Computed values

Calculations on SrAg2Si2 [I4/mmm] with DFT (r2SCAN) yield a volume of 20.2 Å³ per atom. Experiment gives it a volume of 20.11 Å³/atom (diffraction).